Simulation summary

At the OFR2 level, monoclinic ordered Zr0.5Ti0.5Se2 (space group #10) (remark: doubtful: it includes the strain energy of another functional's geometry) shows a TiSe2–ZrSe2 mixing energy (P-3m1 endmembers as reference) of 19.66 meV/atom.
According to r2SCAN meta-GGA, Mg_Ag (next to 12 Ag) in rhombohedral Ag3Cu2 (space group #166) (1 in 21) has a substitution energy E_sub of -0.43 eV.
According to DFT (PBEsol), a (100)-oriented tetragonal FrAuI2Cl surface (space group #139) (12.2 Å film) has an electron affinity (EA) of 5.07 eV.
According to r2SCAN meta-GGA, B substituting for Al in B2 CoAl (space group Pm-3m) (12.5% B) (remark: doubtful: the k-mesh, or the interpolation on it, may be too coarse) has a density of electronic states g(E) within roughly 0.4 eV on either side of the Fermi level of 0.457 states/eV per atom.
According to r2SCAN meta-GGA, the (100) surface of Zr2Zn3 (space group Fdd2) (9.3 Å film) has an average nearest-neighbor distance ⟨dNN⟩ of 2.631 Å, a film thickness measured between the outermost atomic centers of 8.429 Å and a shortest nearest-neighbor distance of 2.487 Å.
According to mBEEF, Tl substituting for In in Ba2Mg4InGa3 (space group P-4m2) (1 in 4) has a density of electronic states g(E) within roughly 0.4 eV on either side of the Fermi level of 0.606 states/eV per atom.
At the HSE06 hybrid DFT level, V_Sn[0] (site 2 of 3) in triclinic ordered Sn0.5Ge0.5 (space group #2) (24-atom cell, Ge-rich) (remark: doubtful: it includes the strain energy of another functional's geometry) shows a formation enthalpy of 2.34 eV.
At the r2SCAN meta-GGA level, V_Cd[0] in sodalite-type Cd4Al6O12S (46-atom cell) shows a net spin magnetization integrated over the cell of 2 μB and a largest atomic spin magnetic moment of 0.680 μB.
At the PET-OMAD-S (machine-learned potential) level, a (010)-oriented monoclinic SrInClBr2 surface (space group #11) (7.1 Å film) shows a surface energy σ of 0.21 J m-2.
At the DFT (PBEsol) level, V_Ba[0] in rhombohedral ordered BaMg1.5Zn0.5 (space group #166) (24-atom cell, from the pure elements) shows a formation enthalpy of 1.30 eV.
At the DFT (PBEsol) level, a (0001)-oriented hexagonal RhNi3 surface (space group #194) (6.1 Å film) shows a work function of 5.21 eV.
According to DFT (PBEsol), TaMo2B2 (space group P4/mbm) has a formation energy from the elements of -0.51 eV/atom.
At the r2SCAN meta-GGA level, a (001)-oriented tetragonal TaAuAl surface (space group #129) (8.7 Å film) (remark: doubtful) shows a work function of 4.49 eV.
According to DFT (PBEsol), a film, in (001) orientation, of V2W5 (about 14 Å thick ({310} on the underlying cubic axes), with Mo for the outermost W) has an average nearest-neighbor distance ⟨dNN⟩ of 2.598 Å, a geometric thickness (center to center of the outermost atoms) of 12.43 Å and a distance from a substituted site to the nearest host atom in the film of 2.467 Å.
At the PET-OMAD-S (machine-learned potential) level, Se_Te in monoclinic Y4C2Te (space group #11) (1 in 4) shows a substitution energy E_sub of -0.78 eV.
Experiment gives HoH2O2Cl (P21/m) a volume of 11.86 Å³/atom (140 K, diffraction). At the SevenNet-l3i5 (machine-learned potential) level, monoclinic HoH2O2Cl (space group #11) shows an atomic volume of 12.1 Å^3/atom.